Q: What does DFT (LDA) give for β-MgMoO4 (C2/m)?
A: The V/N is 13 Å³/atom.
In experiments on it, the volume is 13.23 Å³/atom (293 K, diffraction).

Q: What does DFT (LDA) give for Bi2Ge3O9 (P6_3/m, #176)?
A: The V/N is 14 Å³/atom.
In experiments on it, the volume is 14.86 Å³/atom (diffraction).

Q: What does r2SCAN0 give for inverse spinel iron orthotitanate (Imma, #74)?
A: The V/N is 11 Å³/atom.
Experiment gives Fe2TiO4 (Fd-3m) a volume of 11.14 Å³/atom (diffraction).

Q: What does revPBE+D3 give for PbF2 (Fm-3m)?
A: The V/N is 18 Å³/atom.
Experiment gives it a volume of 18.02 Å³/atom (diffraction).

Q: What does vdW-DF3-opt2 give for LiI (lithium iodide) (Fm-3m, #225)?
A: The V/N is 26 Å³/atom.
In the lab, it shows a volume of 27.00 Å³/atom (diffraction).

Task: estimate the DFT-PBEsol result for wurtz-stannite MgCu2SiS4.
Answer: V/N 18 Å³/atom
Experiment gives it a volume of 18.83 Å³/atom (293 K, diffraction).

Task: estimate the DFT-r2SCAN result for Ba3Gd2P4S16 (Pbcn).
Answer: V/N 26 Å³/atom
In the lab, it shows a volume of 24.87 Å³/atom (293 K, diffraction).

Task: estimate the BEEF-vdW result for La4Ni3O10 (La4310) (Cmce, #64).
Answer: V/N 13 Å³/atom
Experimentally, La4Ni3O10 (Cmce) has a volume of 12.16 Å³/atom (diffraction).

Task: estimate the r2SCAN+rVV10 result for D022 Ni3V.
Answer: V/N 11 Å³/atom
Measurements on Ni3V (I4/mmm) find a volume of 11.14 Å³/atom (diffraction).

Q: What does DFT-HSE06 give for H3PO4 (phosphoric acid) (P2_1/c, #14)?
A: The V/N is 11 Å³/atom.
In the lab, it shows a volume of 9.80 Å³/atom (293 K, diffraction).

Task: estimate the DFT-r2SCAN result for SbSeI (antimony selenoiodide) (Pnma, #62).
Answer: V/N 34 Å³/atom
As measured, SbSeI (Pnma) has a volume of 31.15 Å³/atom (diffraction).

Q: What does r2SCAN+D4 give for AgLaSb2 (P4/nmm, #129)?
A: The V/N is 27 Å³/atom.

Q: What does PET-OMATPES (a learned potential that was trained on r2SCAN), at its own relaxed structure and not DFT's give for pyrite iron disulphide?
A: The V/N is 13 Å³/atom.
Experiment gives it a volume of 13.24 Å³/atom (diffraction).

Q: What does r2SCAN-L give for VCl3 (vanadium(III) chloride) (R-3, #148)?
A: The V/N is 23 Å³/atom.
As measured, it has a volume of 22.62 Å³/atom (diffraction).

Task: estimate the PBE+D3 result for NdB4 (P4/mbm).
Answer: V/N 11 Å³/atom
In experiments on it, the volume is 10.56 Å³/atom (diffraction).

Q: What does PET-OMATPES (a learned potential that was trained on r2SCAN), at its own relaxed structure and not DFT's give for SnIrZr (P-62c, #190)?
A: The V/N is 19 Å³/atom.
In experiments on SnIrZr (P-62m), the volume is 18.88 Å³/atom (diffraction).

Q: What does rev-vdW-DF2 give for CaTi2O4-type magnesium chromite?
A: The V/N is 9 Å³/atom.
Experiment gives MgCr2O4 (Fd-3m) a volume of 10.32 Å³/atom (293 K, diffraction).

Task: estimate the HSEsol result for Sr2CuO2Br2 (I4/mmm).
Answer: V/N 20 Å³/atom
As measured, it has a volume of 19.50 Å³/atom (diffraction).

Task: estimate the r2SCAN+D3 result for KSi2P3 (C2/c, #15).
Answer: V/N 22 Å³/atom
As measured, KSi2P3 (C2/c) has a volume of 22.44 Å³/atom (296 K, diffraction).

Q: What does rVV10 give for Ti2SnC MAX phase (P63/mmc)?
A: The V/N is 15 Å³/atom.

Q: What does revPBE+D3 give for rock-salt barium monoxide?
A: The V/N is 21 Å³/atom.

Q: What does OFR2 give for klockmannite CuSe (P63/mmc)?
A: The V/N is 19 Å³/atom.
As measured, it has a volume of 19.31 Å³/atom (diffraction).

Q: What does SCAN give for Al4W (Cm, #8)?
A: The V/N is 16 Å³/atom.

Q: What does revPBE give for K4Si23 (Pm-3n)?
A: The V/N is 21 Å³/atom.
In experiments on it, the volume is 20.24 Å³/atom (diffraction).